DFT results

When MoCo8Ni (P3m1) is calculated with DFT-PBEsol, the D_calc is 9.512 g/cm3, the ⟨dNN⟩ is 2.433 Å, the unit-cell edge length a is 2.512 Å, the lattice parameter c is 20.00 Å and the Mo-site bond length averaged over the 12 nearest neighbours is 2.571 Å.

We ran rev-vdW-DF2 on TiVGe₄ (F222) and found that its electronic DOS in a window of about ±0.2 eV centered on the Fermi energy is 0.467 states/eV per atom.

We ran DFT-r2SCAN on SiGe (P-6m2) and found that its cell volume per atom is 21.3 Å3/atom.

When WMoO6 (Fm-3m) (+1% uniaxial strain along [111], other dimensions held) is calculated with DFT-PBE, the computed direct gap Eg,dir is 0.210 eV.

When SrAgSeBr (P4/nmm) is calculated with PET-MAD-S 1.6 (machine-learned potential), the frequency of the lowest Γ-point optical mode (negative values denote imaginary frequencies) is 24.56 cm⁻¹.

When CdGe₂I₆ (P-3m1) (+3% biaxial strain in the (0001) plane) is calculated with rev-vdW-DF2, the strain energy per atom is 8.537 meV atom⁻¹ and the mean biaxial stress (tension positive) is 1.230 GPa.

When CrFe₃ (R-3m) is calculated with PET-OMat-S (machine-learned potential) (remark: not the ground state), the frequency of the lowest Γ-point optical mode (negative values denote imaginary frequencies) is 100.4 cm⁻¹.

When LiAg2Cd (Fm-3m) is calculated with DFT-PBE, the electronic DOS in a window of about ±0.2 eV centered on the Fermi energy is 0.320 states/eV per atom and the Fermi-surface average of vF is 11.33 10⁵ m/s.

We ran DFT-PBE on Ba3TaHf2O9 (P4/mmm) and found that its cell volume per atom is 14.6 Å3/atom.

When pyrite-type PtBi₂ (Pa-3) is calculated with DFT-PBEsol, the electronic DOS in a window of about ±0.4 eV centered on the Fermi energy is 0.363 states/eV per atom.

We ran MEAM (force field) on Mn2CoNi (P2/m) (+2.4% biaxial strain in the (001) plane, other dimensions held) and found that its strain energy per atom is 15.27 meV atom⁻¹ and its mean biaxial stress (tension positive) is 8.215 GPa.

We ran WC on PdTi austenite and found that its computed band gap is 0.00 eV.

When rock-salt TiN (Fm-3m) is calculated with DFT-PBEsol, the electronic DOS in a window of about ±0.2 eV centered on the Fermi energy is 0.400 states/eV per atom, the Fermi-surface average of vF is 7.373 10⁵ m/s, the Hill shear modulus is 200.3 GPa, the Hill-averaged Young's modulus is 492.1 GPa, the elastic stiffness coefficient c11 is 643.0 GPa and the elastic stiffness coefficient c12 is 131.6 GPa. When it is measured, the shear modulus is 192 GPa (cubic), the Young's modulus is 343 GPa, the C11 is 625 GPa (cubic) and the C12 is 165 GPa (cubic).

When ScInN₂ (R-3m) is calculated with PET-OMat-S (machine-learned potential), the formation enthalpy is -0.84 eV atom⁻¹.

We ran LAK on C14 ZrMn2 (P63/mmc) (remark: doubtful: it includes the strain energy of another functional's geometry) and found that its formation enthalpy is 0.39 eV atom⁻¹. Experiment gives it a formation enthalpy of -66.6 kJ/mol (high-temperature drop calorimetry).

We ran DFT-r2SCAN on Pt6Ge2Si (P-6) (-2.4% biaxial strain in the (11-20) plane, other dimensions held) (remark: doubtful) and found that its strain energy per atom is 24.32 meV atom⁻¹.

We ran CHGNet 0.3.0 (machine-learned potential) on RuWO₅ (Amm2) (+0.75% biaxial strain in the (010) plane) and found that its cell volume per atom is 13.6 Å3/atom.

We ran DFT-PBE on an isolated sheet of SnGeO₂ and found that its unit-cell edge length a is 5.056 Å, its lattice parameter b is 5.481 Å, its ⟨dNN⟩ is 1.993 Å, its thickness between the outermost atoms is 2.579 Å and its first-shell Ge bond distance (max.) is 1.984 Å.

When Ba2CdHgS4 (Pmn21) is calculated with DFT-PBEsol, the CBM effective mass is 0.27 mₑ.

When Cd₆S₃Se₂Te (P3m1) is calculated with DFT-HSE06, the computed band gap is 0.71 eV.

When Hf5CN4 (I4/m) (on the lattice of Ti5CN4) is calculated with revTPSS, the total DOS at the Fermi energy is 0.191 states/eV per atom.

When Ba₂RuNbO₆ (P4/mmm) (at 7.5 GPa) is calculated with r²SCAN+rVV10, the net spin moment is 0.12 μB/atom.

When a sheet of C (+1.2% uniaxial strain in its plane, at right angles to a shortest lattice vector) is calculated with SCC-DFTB+LJ (tight binding), the strain energy per atom is 4.586 meV atom⁻¹ and the uniaxial stress (tension positive) is 4.591 N/m.

We ran DFT-PBE on PtPd₂NiGe₄ (Pm) (-0.5% biaxial strain in the (001) plane) and found that its first-shell Pd bond distance (max.) is 3.001 Å and its lattice strain perpendicular to the (001) planes is 0.581 %.

We ran GFN1-xTB (tight binding) on PbSi₃C₄ (Amm2) and found that its hole eff. mass (directional harmonic avg.) is 0.957 mₑ, its Hill shear modulus is 107.2 GPa and its Hill-averaged Young's modulus is 267.4 GPa.

When MgNd (P4/mmm) is calculated with PET-OMat-S (machine-learned potential), the cell volume per atom is 29.4 Å3/atom. In experiments on MgNd (Pm-3m), the volume is 28.76 Å³/atom (diffraction).

We ran rVV10 on W2MoS6 (P3m1) and found that its formation enthalpy is -0.92 eV atom⁻¹.

We ran DFT-r2SCAN on Ba2NbPbO6 (Amm2) and found that its cell volume per atom is 16.3 Å3/atom.

When orthorhombic LaTaO₄ is calculated with DFT-PBEsol, the formation enthalpy is -3.33 eV atom⁻¹.

We ran PET-OMAD-S+D3(BJ) (machine-learned potential) on Al₂SeS (R3m) (-1.2% biaxial strain in the (0001) plane) and found that its cell volume per atom is 21.5 Å3/atom.

When an isolated sheet of GeSb₂S₄ (+1% biaxial strain in its plane) is calculated with DFT (LDA) (remark: doubtful), the work function φ is 6.25 eV.

When BaLa2Cu2O6 (I4/mmm) is calculated with DFT-PBEsol, the D_calc is 7.005 g/cm3, the ⟨dNN⟩ is 2.128 Å, the unit-cell edge length a is 3.849 Å, the lattice parameter c is 20.42 Å and the Ba-site bond length averaged over the 8 nearest neighbours is 2.751 Å.